compound	symmetry	case	functional	volume [Å3/atom]	measured
triclinic C4H4GaI3N2	P-1	-2.4% biaxial strain in the (010) plane	rVV10	18.4	unstrained C4H4GaI3N2 (P-1): volume = 19.56 Å³/atom (123 K, diffraction)